| Formula | Symmetry | Case | Method | Remark | Volume [Å³ per atom] | observed |
|---|---|---|---|---|---|---|
| NaAlS2 (sodium aluminum sulfide) | I-42d | - | DFT-LDA | - | 21.3 | - |
| Zr-Cu-Sn compound Zr6CuSn | Pm-3 | - | DFT (PBEsol) | - | 20.4 | - |
| Cs4Na2PAs | P-6m2 | - | DFT-LDA | - | 35.3 | - |
| Rh4GaAl3 | P4/mmm | - | MS1 | - | 13.2 | - |
| Cu3BiSe4 (copper bismuth selenide) | C2/m | - | HSE06 hybrid DFT | - | 20.8 | - |
| Nb-Au compound NbAu | Cmme | - | LAK | - | 18.8 | - |
| Ga2Te5 (gallium telluride) | Cmc2_1 | - | r²SCAN+D3(BJ) | - | 32.4 | - |
| HfO2 | P42/nmc | - | PET-OMAD-S (machine-learned potential) | - | 10.9 | HfO2 (P21/c): volume 11.53 Å³/atom (diffraction) |
| NbRu3Si2 (niobium ruthenium silicide) | P4/mmm | - | optB86b-vdW | - | 13.6 | - |
| Zn4Hg2Se2TeS3 | C2 | - | Stillinger-Weber (force field) | - | 24.0 | - |
| Mg2ZnO3 (magnesium zinc oxide) | Cmcm | - | PET-OMat-S (machine-learned potential) | - | 11.5 | - |
| Cd4Hg2S3TeSe2 | Cm | biaxial ε_∥ = -1.2%, (001) plane | r2SCAN meta-GGA | - | 27.9 | - |
| Ag2LiAsSe4 | I-4 | - | DFT (PBEsol) | - | 24.4 | - |
| PdGeTe | F-43m | - | AM05 | - | 21.5 | - |
| GeSi5C6 | Pmm2 | - | PET-OMAD-S (machine-learned potential) | - | 10.6 | - |
| V2AlC MAX phase | P6_3/mmc | - | TM | - | 11.8 | - |
| YAgOS | R-3m | - | r2SCAN meta-GGA | - | 17.4 | - |
| Ba2AlNbO6 | Fm-3m | - | rMS-RPBEl | - | 12.9 | - |
| Sn2PtSe6 (tin platinum selenide) | P-31m | - | rVV10 | - | 25.9 | - |
| Bi2Ti4O11 | C2/m | -2% biaxial strain in the (001) plane | r2SCAN meta-GGA | - | 12.0 | unstrained Bi2Ti4O11 (C2/m): volume 12.24 Å³/atom (diffraction) |
| Heusler NbCo2Al | Fm-3m | biaxial ε_∥ = +0.8%, (001) plane | MACE-MPA-0 (machine-learned potential) | - | 13.0 | - |
| La2Fe2O3S2 | I4/mmm | - | DFT (PBEsol) | - | 15.2 | - |
| NbWGeC3 | P3m1 | - | HSE06 hybrid DFT | - | 12.8 | - |
| Co-Al-In compound Co5AlIn2 | I4/mmm | - | HSE06 hybrid DFT | doubtful | 14.6 | - |
| In3AlP2As2 | C2 | - | HSEsol+SOC | - | 24.9 | - |
| hexagonal HfB2 | - | - | HSEsol+SOC | - | 9.7 | volume 9.90 Å³/atom (diffraction) |
| CsKGe2F6 | Pm | - | r²SCAN+D3(BJ)-ATM+SOC | - | 19.8 | - |
| AuInSTe | I2_12_12_1 | - | r2SCAN meta-GGA | - | 28.4 | - |
| In3Al2AsSb4 | R3m | biaxial ε_∥ = +1%, (10-10) plane | SevenNet-0 (machine-learned potential) | - | 32.8 | - |
| RbKP2F8 | C2 | - | r2SCAN meta-GGA | - | 17.2 | - |
| Rb2NaMgF6 (rubidium sodium magnesium fluoride) | Fm-3m | - | DFT (PBEsol) | - | 15.2 | - |
| BaLa2O4 (barium lanthanum oxide) | Cmcm | - | DFT (PBEsol) | - | 17.9 | - |